Simulation summary

With r2SCAN, we obtain for Tl2Ta3O6(TeO3)F3 in P213 a calculated band gap of 4.58 eV. With HSE06, we obtain for Li3AgPb2Te4 in #156 a calculated band gap of 1.47 eV. With G0W0 with spin-orbit coupling, we obtain for rhombohedral KNbO3 in #160 a calculated band gap of 3.78 eV. With r2SCAN+rVV10, we obtain for Be6As2Se3 in #119 a calculated band gap of 1.59 eV. With HSE06, we obtain for BiScO3 in Pnma a calculated band gap of 4.02 eV. With HSE06, we obtain for Tl2InGaTe4 in #125 a calculated band gap of 0.90 eV. When Tl2InGaTe4 (alloy, I4/mcm) is measured, the band gap is 0.85 eV (thermal gap from resistivity and Hall carrier density). With r2SCAN, we obtain for Na2YScSe4 in #166 a calculated band gap of 1.91 eV. Calculations on BiBO3 in #14 with PBE0 yield a calculated band gap of 5.01 eV. Calculations on NaCa2Y2AsS4 in #12 with r2SCAN+rVV10 yield a calculated band gap of 1.12 eV. Calculations on NaLiCu2Sn4Te4Se2 in #156 with HSE06 yield a calculated band gap of 0.92 eV. Calculations on TlYS4 in #140 with HSE06 yield a calculated band gap of 1.86 eV. Calculations on Cs2MnAl(CN)6 in #225 with DD-r2SCANH with spin-orbit coupling yield a calculated band gap of 5.70 eV.